{"formula": "ZrSiC₂", "sg": "P3m1, #156", "case": "-1.6% biaxial strain in the (0001) plane", "xc": "DFT (r2SCAN)", "strain normal to the (0001) plane [%]": 0.783}
{"formula": "MgGeO₃ (magnesium metagermanate)", "sg": "C2/m, #12", "case": "+1.5% uniaxial strain along [100]", "xc": "DFT-PBE", "volume [Å³/atom]": 11, "measured": "unstrained MgGeO3 (C2/c): volume = 10.88 Å³/atom (293 K, diffraction)"}
{"formula": "TaCrN₂", "sg": "Imm2, #44", "xc": "MACE-MPA-0 (machine-learned potential)", "volume [Å³/atom]": 10}
{"formula": "LaYCo4P4", "sg": "C2/m", "case": "no spin", "xc": "LDA (VWN)", "remark": "doubtful: it includes the strain energy of another functional's geometry", "energy relative to the ferromagnetic start [meV per Co atom]": 23.40}